Computed values

| formula | space group | functional | remark | result | lab value |
|---|---|---|---|---|---|
| monoclinic Li2Fe3SnO8 | Cc, No. 9 | r2SCAN+U | may be too low, without LO-TO splitting | phonon cutoff frequency 723 1/cm | - |
| perovskite cesium cadmium fluoride | - | r2SCAN | - | phonon cutoff frequency 470 1/cm; frequency of the highest longitudinal optical (LO) mode at the Γ point 429 1/cm; average phonon frequency 173 1/cm; Debye temperature from the first moment of the phonon density of states 332 K; maximum phonon gap 35 1/cm; zero-point energy 32.2 meV/atom | Debye temperature = 284.2 K (perovskite (cubic), 298 K, from elastic constants, from room-temperature elastic constants, Hill average) |
| AgAlGe2O6 | C2/c | r2SCAN | - | phonon cutoff frequency 1035 1/cm; frequency of the highest longitudinal optical (LO) mode at the Γ point 1035 1/cm; average phonon frequency 399 1/cm; Debye temperature from the first moment of the phonon density of states 766 K; maximum phonon gap 186 1/cm; zero-point energy 74.2 meV/atom | - |
| tetragonal Mn3GeC | I4/mcm, No. 140 | r2SCAN | - | phonon cutoff frequency 679 1/cm; average phonon frequency 283 1/cm; Debye temperature from the first moment of the phonon density of states 544 K; maximum phonon gap 79 1/cm; zero-point energy 52.7 meV/atom; cv at 298 K 0.419 J g⁻¹ K⁻¹ | - |
| tetragonal LaIrGe | I41md, No. 109 | r2SCAN | - | phonon cutoff frequency 246 1/cm; average phonon frequency 121 1/cm; Debye temperature from the first moment of the phonon density of states 233 K; maximum phonon gap 60 1/cm; zero-point energy 22.6 meV/atom; cv at 298 K 0.179 J g⁻¹ K⁻¹ | - |
| chalcopyrite-type zinc silicon phosphide | - | r2SCAN | - | phonon cutoff frequency 511 1/cm; frequency of the highest longitudinal optical (LO) mode at the Γ point 511 1/cm; average phonon frequency 288 1/cm; Debye temperature from the first moment of the phonon density of states 553 K; maximum phonon gap 62 1/cm; zero-point energy 53.6 meV/atom | Debye temperature = 445 K (chalcopyrite, calorimetric, 0 K value, low-temperature specific heat) |
| rhombohedral Y3Mg2TiS8 | R-3m, No. 166 | r2SCAN | - | phonon cutoff frequency 389 1/cm; frequency of the highest longitudinal optical (LO) mode at the Γ point 389 1/cm; average phonon frequency 212 1/cm; Debye temperature from the first moment of the phonon density of states 407 K; maximum phonon gap 13 1/cm; zero-point energy 39.4 meV/atom | - |
| hexagonal Rb3Ru2Cl9 | P63/mmc, No. 194 | r2SCAN+rVV10 | - | phonon cutoff frequency 351 1/cm; average phonon frequency 166 1/cm; Debye temperature from the first moment of the phonon density of states 318 K; maximum phonon gap 32 1/cm; zero-point energy 30.8 meV/atom; cv at 298 K 0.419 J g⁻¹ K⁻¹ | - |
| layered perovskite Rb2NiF4 | - | r2SCAN+U | - | phonon cutoff frequency 480 1/cm; frequency of the highest longitudinal optical (LO) mode at the Γ point 445 1/cm; average phonon frequency 204 1/cm; Debye temperature from the first moment of the phonon density of states 391 K; maximum phonon gap 0 1/cm; zero-point energy 37.9 meV/atom | - |
| Ir3Si | I4/mcm | r2SCAN | - | phonon cutoff frequency 455 1/cm; average phonon frequency 186 1/cm; Debye temperature from the first moment of the phonon density of states 358 K; maximum phonon gap 83 1/cm; zero-point energy 34.7 meV/atom; cv at 298 K 0.152 J g⁻¹ K⁻¹ | - |
| trigonal Sr3Mn2MoO9 | P-3m1, No. 164 | r2SCAN+U | has imaginary modes; may be too low, without LO-TO splitting | phonon cutoff frequency 829 1/cm | - |
| monoclinic Ba2Hf3S8 | C2/m, No. 12 | r2SCAN+rVV10 | - | phonon cutoff frequency 364 1/cm; average phonon frequency 186 1/cm; Debye temperature from the first moment of the phonon density of states 357 K; maximum phonon gap 0 1/cm; zero-point energy 34.6 meV/atom; cv at 298 K 0.280 J g⁻¹ K⁻¹ | - |
| FeB-type lanthanum monosilicide | - | r2SCAN | - | phonon cutoff frequency 305 1/cm; average phonon frequency 167 1/cm; Debye temperature from the first moment of the phonon density of states 320 K; maximum phonon gap 54 1/cm; zero-point energy 31.0 meV/atom; cv at 298 K 0.280 J g⁻¹ K⁻¹ | Debye temperature = 317 K (ceramic, calorimetric, heat capacity) |
| In2Cr3O8 | C2/m | r2SCAN+U | has imaginary modes; may be too low, without LO-TO splitting | phonon cutoff frequency 704 1/cm | - |
| orthorhombic ScPtSi | Pnma, No. 62 | r2SCAN | - | phonon cutoff frequency 388 1/cm; average phonon frequency 202 1/cm; Debye temperature from the first moment of the phonon density of states 387 K; maximum phonon gap 43 1/cm; zero-point energy 37.5 meV/atom; cv at 298 K 0.254 J g⁻¹ K⁻¹ | - |
| tetragonal Al2GeO | I-42d, No. 122 | r2SCAN | has imaginary modes; may be too low, without LO-TO splitting | phonon cutoff frequency 499 1/cm | - |
| elpasolite Cs2NaScF6 | Fm-3m | r2SCAN | - | phonon cutoff frequency 514 1/cm; frequency of the highest longitudinal optical (LO) mode at the Γ point 514 1/cm; average phonon frequency 208 1/cm; Debye temperature from the first moment of the phonon density of states 398 K; maximum phonon gap 73 1/cm; zero-point energy 38.6 meV/atom | - |
| CoPtO2 | R-3m | r2SCAN+U | may be too low, without LO-TO splitting | phonon cutoff frequency 771 1/cm | - |
| monoclinic BaAgScTe3 | P21/m, No. 11 | r2SCAN+rVV10 | - | phonon cutoff frequency 239 1/cm; frequency of the highest longitudinal optical (LO) mode at the Γ point 239 1/cm; average phonon frequency 106 1/cm; Debye temperature from the first moment of the phonon density of states 203 K; maximum phonon gap 9 1/cm; zero-point energy 19.7 meV/atom | - |
| rhombohedral In6MoO12 | R-3, No. 148 | r2SCAN | - | phonon cutoff frequency 785 1/cm; average phonon frequency 332 1/cm; Debye temperature from the first moment of the phonon density of states 636 K; maximum phonon gap 76 1/cm; zero-point energy 61.7 meV/atom; cv at 298 K 0.382 J g⁻¹ K⁻¹ | - |
| orthorhombic ruthenium tetracarbonyl | Ibam, No. 72 | r2SCAN+rVV10 | - | phonon cutoff frequency 2178 1/cm | - |
| hexagonal Ta2V3Si | P63/mmc, No. 194 | r2SCAN | - | phonon cutoff frequency 439 1/cm; average phonon frequency 208 1/cm; Debye temperature from the first moment of the phonon density of states 399 K; maximum phonon gap 55 1/cm; zero-point energy 38.7 meV/atom; cv at 298 K 0.251 J g⁻¹ K⁻¹ | - |
| monoclinic GdCuS2 | P21/c, No. 14 | r2SCAN | - | phonon cutoff frequency 320 1/cm; frequency of the highest longitudinal optical (LO) mode at the Γ point 320 1/cm; average phonon frequency 177 1/cm; Debye temperature from the first moment of the phonon density of states 340 K; maximum phonon gap 19 1/cm; zero-point energy 32.9 meV/atom | - |
| trigonal Co4Nb2O9 | P-3c1, No. 165 | r2SCAN+U | - | phonon cutoff frequency 780 1/cm; average phonon frequency 339 1/cm; Debye temperature from the first moment of the phonon density of states 649 K; maximum phonon gap 0 1/cm; zero-point energy 63.0 meV/atom; cv at 298 K 0.519 J g⁻¹ K⁻¹ | - |
| banalsite (Na2BaAl4Si4O16) | Iba2, No. 45 | r2SCAN | - | phonon cutoff frequency 1126 1/cm; frequency of the highest longitudinal optical (LO) mode at the Γ point 1126 1/cm; average phonon frequency 479 1/cm; Debye temperature from the first moment of the phonon density of states 919 K; maximum phonon gap 150 1/cm; zero-point energy 89.1 meV/atom | - |
| Sr2NH | R-3m | r2SCAN | - | phonon cutoff frequency 845 1/cm; frequency of the highest longitudinal optical (LO) mode at the Γ point 843 1/cm; average phonon frequency 300 1/cm; Debye temperature from the first moment of the phonon density of states 576 K; maximum phonon gap 51 1/cm; zero-point energy 55.8 meV/atom | - |
| BaCuInF7 | C2/c | r2SCAN | - | phonon cutoff frequency 565 1/cm; frequency of the highest longitudinal optical (LO) mode at the Γ point 564 1/cm; average phonon frequency 242 1/cm; Debye temperature from the first moment of the phonon density of states 465 K; maximum phonon gap 22 1/cm; zero-point energy 45.1 meV/atom | - |
| Mg2Ga2Se5 | P-3m1 | r2SCAN+rVV10 | - | phonon cutoff frequency 338 1/cm; average phonon frequency 169 1/cm; Debye temperature from the first moment of the phonon density of states 323 K; maximum phonon gap 15 1/cm; zero-point energy 31.4 meV/atom; cv at 298 K 0.361 J g⁻¹ K⁻¹ | - |
| monoclinic phospham | P2/c, No. 13 | r2SCAN | - | phonon cutoff frequency 3495 1/cm; frequency of the highest longitudinal optical (LO) mode at the Γ point 3495 1/cm; average phonon frequency 895 1/cm; Debye temperature from the first moment of the phonon density of states 1716 K; maximum phonon gap 2009 1/cm; zero-point energy 166.4 meV/atom | - |
| rhombohedral GdCuO3 | R-3c, No. 167 | r2SCAN | - | phonon cutoff frequency 628 1/cm; frequency of the highest longitudinal optical (LO) mode at the Γ point 625 1/cm; average phonon frequency 314 1/cm; Debye temperature from the first moment of the phonon density of states 603 K; maximum phonon gap 14 1/cm; zero-point energy 58.4 meV/atom | - |
| cubic Ti4C3N | Pm-3m, No. 221 | r2SCAN | - | phonon cutoff frequency 758 1/cm; average phonon frequency 438 1/cm; Debye temperature from the first moment of the phonon density of states 841 K; maximum phonon gap 23 1/cm; zero-point energy 81.5 meV/atom; cv at 298 K 0.570 J g⁻¹ K⁻¹ | - |
| Rb2Al2Si3O10 | Fdd2 | r2SCAN | - | phonon cutoff frequency 1135 1/cm; frequency of the highest longitudinal optical (LO) mode at the Γ point 1135 1/cm; average phonon frequency 471 1/cm; Debye temperature from the first moment of the phonon density of states 904 K; maximum phonon gap 163 1/cm; zero-point energy 87.7 meV/atom | - |